Simulation summary

Compound & Symmetry & Functional & Mean atomic volume [Å³/atom] & experiment \\
\hline
tetragonal LaOCl & P4/nmm, No. 129 & B3LYP & 20.4 & volume = 19.47 Å³/atom (293 K, diffraction) \\
Bi$_2$O$_2$Se & I4/mmm, No. 139 & BLYP & 20.3 & volume = 18.49 Å³/atom (diffraction) \\